Simulation summary

1. Mn (R-3m), +1% biaxial strain in the (0001) plane: DFT (PBEsol) computed E_gap 0.00 eV; vs observed: unstrained Mn (β, P4132): band gap 0 eV (metallic, no gap)
2. PtMnF6 (R-3), +3% [11-20] uniaxial strain, lateral dimensions fixed: HISS computed E_gap 4.93 eV
3. LaGa (P21/m): HSE03 computed E_gap 0.00 eV
4. Cu2MgGeTe4 (I-4): HSE06 hybrid DFT computed E_gap 0.83 eV
5. AlRu (P4/mmm): MS0 computed E_gap 0.00 eV; vs observed: AlRu (Pm-3m): band gap 0 eV (metallic, no gap)
6. Ge2Si (I41/amd), -1% biaxial strain in the (110) plane: DFT (PBEsol) computed E_gap 0.28 eV
7. PdLa3Ba (I4mm): HSE06 hybrid DFT computed E_gap 0.00 eV
8. SnPtS2Se2 (C2/m), -0.8% uniaxial strain along [001]: r²SCAN+D3(BJ) computed E_gap 0.57 eV
9. BaLaH5 (C2/c): r2SCAN meta-GGA computed E_gap 2.04 eV
10. OsCsF6 (R-3m): r2SCAN meta-GGA computed E_gap 2.13 eV
11. ScZr3N (Pm-3m): SOGGA11 computed E_gap 0.00 eV
12. NaInTe2 (P-3m1): r2SCAN meta-GGA computed E_gap 0.70 eV
13. CdMg3Te4 (P-43m), under 2 GPa: HSE06 hybrid DFT computed E_gap 2.88 eV; vs observed: CdMg3Te4 (alloy, F-43m): band gap 2.8 eV (film)
14. WRbF6 (R-3): r²SCAN+rVV10 (remark: doubtful: the cells may be in different spin or electronic states, so their differences needn't come from the stated change) computed E_gap 0.00 eV
15. ZnMoO4 (I41/a): B1WC computed E_gap 2.96 eV; vs observed: ZnMoO4 (P2/c): band gap 3.17 eV (powder, diffuse reflectance)
16. Ba4SeTe3 (Pmmm): DFT-LDA computed E_gap 1.32 eV